{"formula": "lanthanum orthotantalate", "sg": "P2/c", "xc": "DFT (LDA)", "calculated band gap E_g [eV]": 3.9}
{"formula": "LiTaPtZn", "sg": "F4̄3m", "xc": "WC", "effective mass of electrons [m₀]": 0.34}
{"formula": "manganese(II) selenide", "sg": "R3̄m", "xc": "DFT-r2SCAN", "mean atomic volume [Å³/atom]": 20, "lab value": "MnSe (P63mc): volume 24.70 Å³/atom (diffraction)"}
{"formula": "ordered SrMgSi₀.₅Ge₀.₅", "sg": "P4mm", "case": "uniaxial [110] strain of -1.5%", "xc": "PET-OMAD-S (machine-learned potential)", "remark": "without LO-TO splitting", "maximum zone-center phonon frequency (no LO-TO splitting) [1/cm]": 287}
{"formula": "K₂SbBr₅", "sg": "C2", "xc": "DFT-PBEsol", "remark": "doubtful", "effective mass of electrons [m₀]": 0.41}
{"formula": "alpha-wolfram", "case": "under uniaxial strain of +2.25% in the [110] direction, other dimensions fixed", "xc": "OFR2", "electronic density of states near the Fermi level (within about 0.2 eV) [states/eV per atom]": 0.445, "average electron speed at the Fermi level [10⁵ m/s]": 8.014, "direction-averaged ω_p [eV]": 7.367, "direction-averaged ρλ [10⁻¹⁶ Ω m²]": 8.710, "ΔE vs. the undeformed cell [meV/atom]": 11.75, "uniaxial stress (+ tensile, − compressive) [GPa]": 10.63, "lab value": "W (Im-3m): product of resistivity and mean free path 10.1 10⁻¹⁶ Ω m² (film, by Fuchs' model, Fuchs-Sondheimer fit of resistivity against thickness); unstrained W (Im-3m): plasma energy 6.2 eV (295 K, Drude fit)"}
{"formula": "Hf₂ZrGa₃Al₆", "sg": "Fmmm", "case": "+0.8% biaxial strain parallel to (001)", "xc": "DFT-PBEsol", "remark": "without LO-TO splitting", "maximum zone-center phonon frequency (no LO-TO splitting) [1/cm]": 326}
{"formula": "Zn₃Cu", "sg": "Pmmm", "xc": "PET-OMAD-S (machine-learned potential)", "remark": "without LO-TO splitting", "maximum zone-center phonon frequency (no LO-TO splitting) [1/cm]": 213}
{"formula": "V2Al5Zn", "sg": "Cmmm", "xc": "MACE-MPA-0 (machine-learned potential)", "incompressibility [GPa]": 117}
{"formula": "ceria (CeO2)", "sg": "Fm-3m", "xc": "PET-OMat-S (machine-learned potential)", "mean atomic volume [Å³/atom]": 14, "lab value": "volume 13.19 Å³/atom (295 K, diffraction)"}
{"formula": "Al4PAs2Sb", "sg": "I-4", "xc": "PET-OMAD-S (machine-learned potential)", "mean atomic volume [Å³/atom]": 24}
{"formula": "RbCd₂BO₃Cl₂", "sg": "R32", "xc": "MACE-MPA-0 (machine-learned potential)", "formation energy [eV atom⁻¹]": -1.8}
{"formula": "Sc₅C", "sg": "R3̄m", "xc": "PET-OMAD-S (machine-learned potential)", "lowest optical-branch frequency at the BZ center (negative for an imaginary mode) [1/cm]": 49.55}
{"formula": "V2Ru3Zn", "sg": "P4/mmm", "xc": "DFT-HSE06", "lowest optical-branch frequency at the BZ center (negative for an imaginary mode) [1/cm]": 119.4}
{"formula": "sodium orthotantalate", "sg": "C2/m", "xc": "SevenNet-l3i5 (machine-learned potential)", "incompressibility [GPa]": 79}
{"formula": "strontium monoaluminate", "sg": "C2", "case": "+1.5% biaxial strain parallel to (010)", "xc": "DFT-PBEsol", "mean atomic volume [Å³/atom]": 14, "lab value": "unstrained SrAl2O4 (P21): volume 13.71 Å³/atom (diffraction)"}
{"formula": "Ba₄P₂FBr", "sg": "P2/m", "xc": "r2SCAN+D4", "remark": "doubtful", "average ε_∞": 5.275, "static refractive index n(0) averaged over directions": 2.297}
{"formula": "NbIrCo", "sg": "P6₃/mmc", "case": "uniaxial [112̄0] strain of +2.4%", "xc": "DFT-HSE06", "mean atomic volume [Å³/atom]": 14}
{"formula": "VRhPtZn", "sg": "I4̄m2", "xc": "SevenNet-0 (machine-learned potential)", "ω_max(Γ) of the simulation cell [1/cm]": 235.7}
{"formula": "Mg₂PN₃", "sg": "Cmc2₁", "case": "uniaxial [001] strain of -1%", "xc": "r2SCAN+D3(BJ)", "mean atomic volume [Å³/atom]": 11, "lab value": "unstrained Mg2PN3 (Cmc21): volume 10.87 Å³/atom (diffraction)"}
{"formula": "Cu₃VS₃Se", "sg": "R3m", "case": "uniaxial [112̄0] strain of +0.75%", "xc": "r2SCAN+SOC", "ΔE vs. the undeformed cell [meV/atom]": 0.210, "uniaxial stress (+ tensile, − compressive) [GPa]": 0.450}
{"formula": "ordered Cs₀.₂₅K₀.₂₅Rb₀.₅LiTe", "sg": "I4mm", "xc": "DFT-r2SCAN", "ω_max(Γ) of the simulation cell [1/cm]": 318.4, "enthalpy of mixing ΔH_mix from the P4mm end members CsRbLi₂Te₂ and KRbLi₂Te₂ [meV/atom]": 2.066}
{"formula": "TiGaTa₂C₄", "sg": "P2/m", "xc": "DFT-PBEsol", "mean atomic volume [Å³/atom]": 11}
{"formula": "HfTi₂C₃", "sg": "P3m1", "xc": "DFT-PBEsol", "lowest optical-branch frequency at the BZ center (negative for an imaginary mode) [1/cm]": 72.88}